Computed values

At the GGA-PBE level, Ba3ZrSn2O9 in P4/mmm (under biaxial strain of +2.4% in the (001) plane) shows a min. optical phonon freq. at Γ (imag. as negative) of 60.85 1/cm, a mean electronic dielectric constant ε_∞ of 4.993 and a long-wavelength refractive index n_∞ averaged over polarisation directions of 2.235.
At the PW91 level, HgSnS2 in P4/mmm shows a DOS within ~0.2 eV of E_F of 0.216 states/eV per atom and an average Fermi velocity of 7.801 10⁵ m/s.
According to PBE0, Al2AsSb in R3m (uniaxial strain ∥ [11-20]: +2%, transverse dimensions constant) has a calculated band gap of 1.59 eV.
When unstrained ZnSe (zincblende, F-43m) is measured, the highest zone-centre phonon is 207 cm⁻¹ (Raman scattering). According to GGA-PBEsol, 2H-zinc monoselenide (under biaxial strain of +3% in the (0001) plane) (remark: without LO-TO splitting) has a highest-frequency Γ mode without LO–TO splitting of 211 1/cm.
According to rSCAN, TiWCu3Ni3 in Pmm2 has a DOS within ~0.2 eV of E_F of 0.803 states/eV per atom.
At the GGA-PBEsol level, a 2D sheet of TaOBrI shows an IP of 5.07 eV.
As measured, unstrained MnO2 (pyrolusite, P42/mnm) has a band gap of 0.25 eV. According to r2SCAN meta-GGA, β-manganese(IV) oxide in P4_2/mnm ([001] axis strained uniaxially by +2%) has a calculated smallest valence-to-conduction band gap at the same k-point of 0.331 eV.
At the GW (G0W0@PBE) level, calcite-type scandium orthoborate (at a pressure of 6 GPa) shows a calculated band gap of 7.05 eV.
According to SevenNet-l3i5 (machine-learned potential), CaNa2ZrS4 in Pc has a shear modulus (VRH average) of 24.30 GPa and a Young's modulus (Voigt–Reuss–Hill average) of 62.69 GPa.
At the GGA-PBE level, BaSrHf2O6 in Pmm2 (under biaxial strain of +1% in the (100) plane) shows an elastic strain energy of 2.999 meV per atom.
According to GGA-PBEsol, CaTlInN2 in Cm has an E_form of -0.24 eV atom⁻¹.
According to bond-order (force field), Cd4SeTe3 in Pm has an E − E(Cm order, 42% unlike pairs) of -1.387 meV per atom.
According to GGA-PBE, a 2D sheet of ZrSnS4 has an E_vac − E_CBM of 6.21 eV.
At the GGA-PBEsol level, Pb2TiSnO6 in P4/mmm (remark: doubtful: it includes the strain energy of another functional's geometry) shows an E_form of -1.87 eV atom⁻¹.
According to r2SCAN meta-GGA, Ga3PAs2 in Imm2 has a calculated smallest valence-to-conduction band gap at the same k-point of 1.476 eV.
At the RPBE level, InNbC2 in P6_3mc shows an effective mass of electrons of 0.47 m0.
At the MACE-MPA-0 (machine-learned potential) level, a 2D sheet of CdPbO2 shows a min. optical phonon freq. at Γ (imag. as negative) of 98.41 1/cm.
According to PBE+D3(BJ), WMo3Se8 in P-6m2 has a min. optical phonon freq. at Γ (imag. as negative) of 19.59 1/cm.
At the GGA-PBEsol level, ThNi2Ge2 in I4/mmm (remark: without LO-TO splitting) shows a highest-frequency Γ mode without LO–TO splitting of 258 1/cm.
At the DFT-LDA level, nickel disilicide in Fm-3m (uniaxial strain ∥ [110]: -3%, transverse dimensions constant) shows a DOS within ~0.2 eV of E_F of 0.294 states/eV per atom and an average Fermi velocity of 6.314 10⁵ m/s.
At the GGA-PBE level, SrCaSn2O6 in P4/mmm (remark: doubtful: it includes the strain energy of another functional's geometry) shows an E_form of -2.11 eV atom⁻¹.
At the MACE-MPA-0 (machine-learned potential) level, Ti2Pt2GeSi in Pmn2_1 shows a shear modulus (VRH average) of 80.74 GPa, a Young's modulus (Voigt–Reuss–Hill average) of 212.4 GPa, a Poisson's ratio (Hill) of 0.316, a polycrystalline longitudinal sound velocity of 5.338 km/s, a polycrystalline shear wave velocity of 2.771 km/s and an elastic Debye temperature θ_D of 370.8 K.
According to r2SCAN meta-GGA, Ta5Ti2C6Si in R3m (at the lattice parameters of Ta5V2C6Si) has a mean NN distance of 2.206 Å and a mean first-shell distance ⟨R⟩ for the Ti site of 2.151 Å.
According to rigid-ion Morse (force field), GeSiO4 in P-421m (+2.4% biaxial strain in the (100) plane, other dimensions held) has an elastic strain energy of 22.03 meV per atom and a mean in-plane stress σ_∥ (positive = tensile) of 15.70 GPa.